First-principles data

BiTeI, sheet by DFT (PBE) → a 4.424 angstrom, avg. NN distance r$_{NN}$ 3.143 angstrom, z$_{max}$ − z$_{min}$ of the atomic positions 3.774 angstrom, minimum first-shell coordination distance d$_{min}$ of I 3.286 angstrom, first-shell I bond distance (max.) 3.286 angstrom
MgZn5O6 (space group P3m1), -2% uniaxial strain along [1-100] by DFT (r2SCAN) → a 3.206 angstrom, lattice constant c 15.68 angstrom, theoretical density 5.245 g/cm^3, avg. NN distance r$_{NN}$ 1.969 angstrom, minimum first-shell coordination distance d$_{min}$ of O 1.954 angstrom, first-shell O bond distance (max.) 1.983 angstrom
cubic Y$_2$O$_3$ (space group #206) by DFT (PBE) → a 10.66 angstrom, theoretical density 4.955 g/cm^3, avg. NN distance r$_{NN}$ 2.263 angstrom, minimum first-shell coordination distance d$_{min}$ of O 2.260 angstrom, first-shell O bond distance (max.) 2.345 angstrom; vs experimental value: a = 10.604 Å (bixbyite), density 5061 kg/m³ (single crystal, 300 K)
Na$_2$H$_2$OTe (space group #6), ε_[010] = -2%, uniaxial by DFT (PBEsol) → a 4.582 angstrom, b-axis lattice constant 4.589 angstrom, lattice constant c 4.987 angstrom, theoretical density 3.034 g/cm^3, avg. NN distance r$_{NN}$ 1.661 angstrom, minimum first-shell coordination distance d$_{min}$ of Na 2.315 angstrom
LiGdOS (space group #129), -1% biaxial strain parallel to (001) by DFT (PBE) → a 3.841 angstrom, lattice constant c 8.684 angstrom, theoretical density 5.503 g/cm^3, avg. NN distance r$_{NN}$ 2.341 angstrom, minimum first-shell coordination distance d$_{min}$ of S 2.421 angstrom, first-shell S bond distance (max.) 2.421 angstrom
BaMg$_2$P$_2$ (space group #164), +2.25% biaxial strain parallel to (0001) by DFT (PBEsol) → a 4.439 angstrom, lattice constant c 7.402 angstrom, theoretical density 3.258 g/cm^3, avg. NN distance r$_{NN}$ 2.742 angstrom, minimum first-shell coordination distance d$_{min}$ of Ba 3.260 angstrom, first-shell Ba bond distance (max.) 3.260 angstrom; vs experimental value: unstrained BaMg2P2 (P-3m1): a = 4.367 Å (powder, Guinier X-ray diffraction)
Nb2AsP (space group Pc) by DFT (PBE) → a 4.821 angstrom, b-axis lattice constant 4.821 angstrom, lattice constant c 6.270 angstrom, theoretical density 7.199 g/cm^3, avg. NN distance r$_{NN}$ 2.567 angstrom, angle β between the conventional lattice vectors a and c 112.6 deg
Ru$_2$SnSeS$_2$ (space group #7), +1% biaxial strain parallel to (010) by DFT (PBE) → a 6.285 angstrom, b-axis lattice constant 6.063 angstrom, lattice constant c 6.268 angstrom, theoretical density 6.968 g/cm^3, avg. NN distance r$_{NN}$ 2.389 angstrom, minimum first-shell coordination distance d$_{min}$ of Ru 2.272 angstrom
FeCrGaO4 (space group Imma) by PBE+U → a 6.066 angstrom, b-axis lattice constant 6.111 angstrom, lattice constant c 8.385 angstrom
ordered SnS$_{1.5}$Se$_{0.5}$ (space group #156) by rev-vdW-DF2 → a 3.729 angstrom, lattice constant c 11.91 angstrom, theoretical density 4.776 g/cm^3, avg. NN distance r$_{NN}$ 2.625 angstrom
Au$_3$Cu$_3$Sn$_2$ (space group #187), -1% biaxial strain parallel to (0001) by DFT (r2SCAN) → a 6.062 angstrom, lattice constant c 4.235 angstrom, theoretical density 12.55 g/cm^3, avg. NN distance r$_{NN}$ 2.734 angstrom, minimum first-shell coordination distance d$_{min}$ of Cu 2.720 angstrom, first-shell Cu bond distance (max.) 3.054 angstrom
In3Ga2BN6 (space group P3m1), at 2.5 GPa by DFT (PBE) → a 3.298 angstrom, lattice constant c 16.24 angstrom, theoretical density 6.280 g/cm^3, avg. NN distance r$_{NN}$ 1.920 angstrom, minimum first-shell coordination distance d$_{min}$ of B 1.480 angstrom, first-shell B bond distance (max.) 1.480 angstrom
LiMn$_2$N$_2$F$_2$ (space group #8), -0.5% biaxial strain parallel to (001) by DFT (PBE) (remark: not the ground state) → a 9.743 angstrom, b-axis lattice constant 6.152 angstrom, lattice constant c 6.619 angstrom, theoretical density 3.754 g/cm^3, avg. NN distance r$_{NN}$ 1.880 angstrom, minimum first-shell coordination distance d$_{min}$ of N 1.780 angstrom
Fe$_7$Co (space group #229) by DFT (r2SCAN) → a 5.697 angstrom, theoretical density 8.079 g/cm^3, avg. NN distance r$_{NN}$ 2.467 angstrom, minimum first-shell coordination distance d$_{min}$ of Fe 2.467 angstrom, first-shell Fe bond distance (max.) 2.467 angstrom
Mn$_2$HgS$_3$ (space group #44), FM spin arrangement by DFT (PBE) → a 4.073 angstrom, b-axis lattice constant 12.15 angstrom, lattice constant c 5.730 angstrom, theoretical density 4.763 g/cm^3, avg. NN distance r$_{NN}$ 2.451 angstrom
Co$_3$NiAl$_2$ (space group #38) by DFT (PBEsol) → a 3.903 angstrom, b-axis lattice constant 2.885 angstrom, lattice constant c 11.92 angstrom, theoretical density 7.160 g/cm^3, avg. NN distance r$_{NN}$ 2.424 angstrom
Pb$_2$SnTiO$_6$ (space group #99), +2% biaxial strain parallel to (001) by DFT (PBEsol) → a 5.727 angstrom, lattice constant c 4.086 angstrom, theoretical density 8.389 g/cm^3, avg. NN distance r$_{NN}$ 2.057 angstrom, minimum first-shell coordination distance d$_{min}$ of Ti 1.753 angstrom, first-shell Ti bond distance (max.) 1.995 angstrom
Zr3Fe4Sb2 (space group P-62m), +4.5% uniaxial strain along [11-20] by DFT (PBEsol) → a 6.585 angstrom, lattice constant c 3.875 angstrom, theoretical density 8.231 g/cm^3, avg. NN distance r$_{NN}$ 2.475 angstrom, minimum first-shell coordination distance d$_{min}$ of Fe 2.385 angstrom, first-shell Fe bond distance (max.) 2.930 angstrom
V$_9$CoB$_6$ (space group #87) by DFT (PBE) → a 5.539 angstrom, lattice constant c 10.51 angstrom
Sr2FeB6O12 (space group P-1) by PBE+U → a 6.895 angstrom, b-axis lattice constant 6.963 angstrom, lattice constant c 6.964 angstrom
PtCoO$_2$ delafossite by DFT (PBEsol) → a 2.808 angstrom, lattice constant c 17.74 angstrom, theoretical density 11.76 g/cm^3, avg. NN distance r$_{NN}$ 1.913 angstrom; vs experimental value: a = 2.82, c = 17.8 Å (delafossite)
YSc$_2$InN$_4$ (space group #119), ε_[110] = +1.6%, uniaxial by DFT (PBEsol) → a 4.660 angstrom, lattice constant c 9.199 angstrom, theoretical density 5.814 g/cm^3, avg. NN distance r$_{NN}$ 2.239 angstrom, minimum first-shell coordination distance d$_{min}$ of Y 2.332 angstrom, first-shell Y bond distance (max.) 2.379 angstrom
NbMoN$_2$ (space group #194), ε_[0001] = +1.6%, uniaxial by DFT (PBE) → a 2.879 angstrom, lattice constant c 11.76 angstrom, theoretical density 8.528 g/cm^3, avg. NN distance r$_{NN}$ 2.190 angstrom, minimum first-shell coordination distance d$_{min}$ of Mo 2.159 angstrom, first-shell Mo bond distance (max.) 2.159 angstrom
CaCd$_2$ZnO$_4$ (space group #6) by DFT (PBE) → a 5.682 angstrom, b-axis lattice constant 3.610 angstrom, lattice constant c 6.241 angstrom, theoretical density 5.114 g/cm^3, avg. NN distance r$_{NN}$ 2.115 angstrom, angle β between the conventional lattice vectors a and c 90.48 deg
TiSi$_2$O$_6$ (space group #5), -0.75% biaxial strain parallel to (001) by DFT (PBE) → a 9.408 angstrom, b-axis lattice constant 5.021 angstrom, lattice constant c 5.783 angstrom, theoretical density 2.432 g/cm^3, avg. NN distance r$_{NN}$ 1.653 angstrom, minimum first-shell coordination distance d$_{min}$ of O 1.631 angstrom
Ta$_3$Mo$_3$N$_4$ (space group #99), ε_[110] = -0.5%, uniaxial by DFT (PBE) → a 3.037 angstrom, lattice constant c 12.67 angstrom, theoretical density 12.60 g/cm^3, avg. NN distance r$_{NN}$ 2.170 angstrom, minimum first-shell coordination distance d$_{min}$ of N 2.137 angstrom, first-shell N bond distance (max.) 2.281 angstrom
Li4ScNbN4 (space group P2/m), -1% uniaxial strain along [100] by DFT (PBEsol) → a 5.333 angstrom, b-axis lattice constant 3.173 angstrom, lattice constant c 5.503 angstrom, theoretical density 3.953 g/cm^3, avg. NN distance r$_{NN}$ 2.027 angstrom, minimum first-shell coordination distance d$_{min}$ of N 1.967 angstrom
Ti2Si3C5 (space group P3m1), at 8 GPa by DFT (r2SCAN) → a 3.132 angstrom, lattice constant c 12.96 angstrom, theoretical density 3.620 g/cm^3, avg. NN distance r$_{NN}$ 1.893 angstrom, minimum first-shell coordination distance d$_{min}$ of Ti 1.956 angstrom, first-shell Ti bond distance (max.) 2.063 angstrom
hexagonal TbFe6Ge4 (space group #187) by DFT (PBE) → a 6.883 angstrom, lattice constant c 3.840 angstrom
ordered Mg$_{0.75}$Zn$_{0.25}$O (space group #44), ε_[100] = -2%, uniaxial by DFT (PBE) → a 3.444 angstrom, b-axis lattice constant 8.624 angstrom, lattice constant c 6.138 angstrom, theoretical density 3.685 g/cm^3, avg. NN distance r$_{NN}$ 2.014 angstrom, minimum first-shell coordination distance d$_{min}$ of Mg 2.006 angstrom
Hg4S3Te (space group I-42m) by DFT (PBEsol) → a 6.048 angstrom, lattice constant c 24.12 angstrom, theoretical density 7.724 g/cm^3, avg. NN distance r$_{NN}$ 2.584 angstrom, minimum first-shell coordination distance d$_{min}$ of Te 2.757 angstrom, first-shell Te bond distance (max.) 2.790 angstrom
orthorhombic Cu$_2$CdGeS$_4$ by DFT (r2SCAN) → a 7.702 angstrom, b-axis lattice constant 6.538 angstrom, lattice constant c 6.294 angstrom, theoretical density 4.614 g/cm^3, avg. NN distance r$_{NN}$ 2.295 angstrom; vs experimental value: a = 7.702, b = 6.549, c = 6.293 Å (orthorhombic wurtzite-like, diffraction, on the paper's own axes), density 4.6 g/cm³ (orthorhombic, from X-ray cell)